Simulation summary

compound	space group	system	measured	method	remark	result
tetragonal Ir₂MnGa	P4/mmm, No. 123	collinear up-up-down state	-	PBEsol	-	mean distance to the nearest neighbour 2.604 Å
rhombohedral CsIO₃	R3m, No. 160	-	volume = 20.37 Å³/atom (296 K, diffraction)	BLYP	-	volume 23.2 Å³ per atom
monoclinic AlCu₄Co₂	C2/m, No. 12	-3% equibiaxial strain in (001)	-	r2SCAN	-	magnetic moment 0.40 μB per atom
CsTlSe	P4/nmm	-	-	AM05	-	onset of strong absorption (10 per μm) 2.387 eV; reflectance at 589 nm 27.17 %; refractive index at 589 nm 3.147; extinction coefficient at 589 nm 0.291; refractive index at 193 nm 1.464; extinction coefficient at 193 nm 0.976
Mg2SnSiN4	I-4	-4.5% biaxial strain in the (001) plane	-	r2SCAN	-	lowest optical phonon at the zone centre (negative if imaginary) 219.6 cm⁻¹; mean electronic relative permittivity 4.784; long-wavelength refractive index (mean over directions) 2.187; birefringence (extraordinary less ordinary index) 0.092
hexagonal NbZrGe₂	P-6m2, No. 187	at 5 GPa	-	LDA	-	volume 17.7 Å³ per atom
hexagonal Al₆In₂Mn	P-62c, No. 190	-	-	r2SCAN	-	density 4.582 g/cm³; mean distance to the nearest neighbour 2.756 Å; lattice constant a 8.040 Å; lattice constant c 5.779 Å; mean distance from the In site to its 9 nearest neighbours 2.905 Å
ZrCo3Al2	P4/mmm	-	-	HISS	-	density of states within about 0.2 eV of the Fermi level 0.285 states/eV per atom
Ni2CoSn	F-43m	-	-	MS1	doubtful: it includes the strain energy of another functional's geometry	formation energy -0.12 eV per atom
rhombohedral CH₆BF₄N₃	R3m, No. 160	at 2 GPa	CH6BF4N3 (R3m) at ambient pressure: volume = 9.73 Å³/atom (diffraction)	rVV10	-	volume 8.2 Å³ per atom
Sr4SeTe3	Cmmm	+2.4% uniaxial strain along [100]	-	PBEsol+D3	doubtful	electron effective mass 0.36 electron masses
tetragonal Pd₄Ge	P4/nbm, No. 125	lattice parameters set to Au₄Ge values	-	HSE06	-	computed band gap 0.00 eV
tetragonal SnNiPt₂	P4/mmm, No. 123	-	-	SevenNet-l3i5 (machine-learned potential)	-	lowest optical phonon at the zone centre (negative if imaginary) 54.03 cm⁻¹
body-centered cubic V	-	-	volume = 13.86 Å³/atom (diffraction)	AM05	-	volume 13.0 Å³ per atom
tetragonal YCa₃	P4/mmm, No. 123	-	-	r2SCAN	-	density of states within about 0.2 eV of the Fermi level 1.655 states/eV per atom; mean Fermi velocity 2.176 10⁵ m/s; energy relative to the P4/nmm structure 59.41 meV/atom
triclinic Rh₂FeS₄	P-1, No. 2	[001] axis strained by +2%, remaining dimensions unchanged	-	r2SCAN	-	largest spin moment on one atom 3.334 μB; energy relative to the unstrained cell 3.564 meV/atom; uniaxial stress, positive in tension 3.448 GPa
orthorhombic MnMg₃O₄	Pmmm, No. 47	+1.6% equibiaxial strain in (010)	-	PBEsol	-	volume 9.9 Å³ per atom
trigonal Cu₅MgS₃Te₃	P3m1, No. 156	-	-	r2SCAN	-	density of states within about 0.4 eV of the Fermi level 0.686 states/eV per atom
trigonal MoNb₃C₂N₂	P3m1, No. 156	-	-	PET-OMat-S (machine-learned potential)	-	lowest optical phonon at the zone centre (negative if imaginary) 111.0 cm⁻¹
tetragonal GaCo₄	I4/m, No. 87	-	-	PBEsol	-	elastic constant C44 119.1 GPa; Poisson's ratio (Hill average) 0.333; longitudinal speed of sound in a polycrystal 5.817 km/s; transverse speed of sound in a polycrystal 2.914 km/s; elastic Debye temperature 439.5 K
rhombohedral Pb₅STe₄	R-3m, No. 166	+0.75% equibiaxial strain in (11-20)	-	GFN1-xTB (tight binding)	-	energy relative to the unstrained cell 1.813 meV/atom; mean in-plane stress, positive in tension 1.334 GPa
tetragonal Y₂SeO₆	I-42m, No. 121	-3% (110) biaxial strain, out-of-plane dimension fixed	-	PET-MAD-S 1.6 (machine-learned potential)	-	energy relative to the unstrained cell 25.47 meV/atom; mean in-plane stress, positive in tension -10.85 GPa
tetragonal Ag₂CaBaTe₂F₂	P4mm, No. 99	-	-	PBEsol	-	electron effective mass 0.22 electron masses
monoclinic LiGe₂P₃	Cc, No. 9	-	-	PET-MAD-S 1.6 (machine-learned potential)	-	shear modulus (Hill average) 29.85 GPa; Young's modulus (Hill average) 75.98 GPa; Poisson's ratio (Hill average) 0.273; longitudinal speed of sound in a polycrystal 5.358 km/s; transverse speed of sound in a polycrystal 2.994 km/s; elastic Debye temperature 363.3 K